First-principles data

formula  symmetry  case  method  remark  result  experimental value
CdZnSe2  R3m  +4.5% biaxial strain in the (0001) plane  GLLB-SC  -  calculated minimum direct band gap 1.435 eV  unstrained CdZnSe2 (alloy, F-43m): band gap 2.1 eV (experimental value quoted from Adachi's 2009 compilation)
Nb$_2$SnO$_6$  P-3m1  external pressure of 6 GPa  PBE0@PBE  -  calculated VBM–CBM gap 2.6 eV  Nb2SnO6 (C2/c) at ambient pressure: optical gap 2.3 eV (powder, diffuse reflectance)
LaAs$_3$O$_8$  Cm  external pressure of 3 GPa  WC  -  calculated minimum direct band gap 1.527 eV  -
TlCl (thallous chloride)  Fm-3m  -  GW (G₀W₀@PBE)  -  calculated minimum direct band gap 3.955 eV  TlCl (Pm-3m): smallest direct gap 3.42 eV
CrCoO$_3$  R3c  -  PBE  not the ground state  calculated minimum direct band gap 0.448 eV  -
ScSbSe$_2$Te  R3m  -  LDA  -  electron effective mass 1.31 m₀  -
cubic perovskite barium germanate  -  C2/m before relaxation  LDA  doubtful: it includes the strain energy of another functional's geometry  total energy with respect to the Pm-3m structure -0.01 meV atom⁻¹  -
Al$_3$B$_5$N$_8$  Cm  -  r²SCAN  -  calculated minimum direct band gap 3.837 eV  -